First-principles data

Formula; Space group; Case; Functional; Remark; Result; experiment
Ag2SnAsSe2S2; P1, #1; (1+1) SL; r2SCAN+rVV10; -; electronic DOS in a window of about ±0.4 eV centered on the Fermi energy 0.375 states/eV per atom; -
Ca2Pd2Al2SiGe; Pm, #6; (1+1) SL; PET-OMat-S (machine-learned potential); -; "polycrystalline shear modulus in the Voigt-Reuss-Hill approximation 30.44 GPa; E_Hill 78.97 GPa; Voigt-Reuss-Hill Poisson ratio ν_VRH 0.297; polycrystalline longitudinal sound velocity 4.874 km/s; v_t (polycrystal) 2.619 km/s; Debye temperature from elastic constants 315.9 K"; -
Ca2LaScCu2Se6; Pm; 1 + 1 superlattice; r²SCAN; doubtful; average electron effective mass 0.57 mₑ; -
BaPd2Ga; R-3m; -; GGA-PBEsol; -; formation energy from the elements -0.7 eV per atom; -
VMn2; I4/mmm, #139; -; TM; -; theoretical bandgap energy 0.0 eV; -
Fe3Co2Ir2Cu; P4mm, #99; (1+1) SL; GGA-PBEsol; -; atomic volume 12 Å3/atom; -
Cr2Ir2CoNi; Pm; 1 + 1 superlattice; MACE-MPA-0 (machine-learned potential); -; Debye temperature from elastic constants 435.4 K; -
L12 TiPt3; Pm-3m; -; EAM (force field); -; atomic volume 15 Å3/atom; volume = 14.80 Å³/atom (diffraction)
Zr8Co2IrPt; P422, #89; (1+1) SL; vdW-DF2; -; theoretical bandgap energy 0.0 eV; -
Ta3Ni2; I4/mmm, #139; -; MS-PBEl; doubtful: it includes the strain energy of another functional's geometry; formation energy from the elements -0.2 eV per atom; -
inverse Heusler Fe2CoSi; F-43m, #216; -; RPA@PBEsol; doubtful: it includes the strain energy of another functional's geometry; formation energy from the elements -0.3 eV per atom; -
InAlPSb; P-4m2, #115; -; r²SCAN; -; "cell length a 4.247 Å; c-axis length 12.11 Å; crystallographic density D_x 4.481 g/cm3; average distance from each atom to its closest neighbor 2.549 Å; avg. distance from P to its 4 NNs 2.520 Å"; -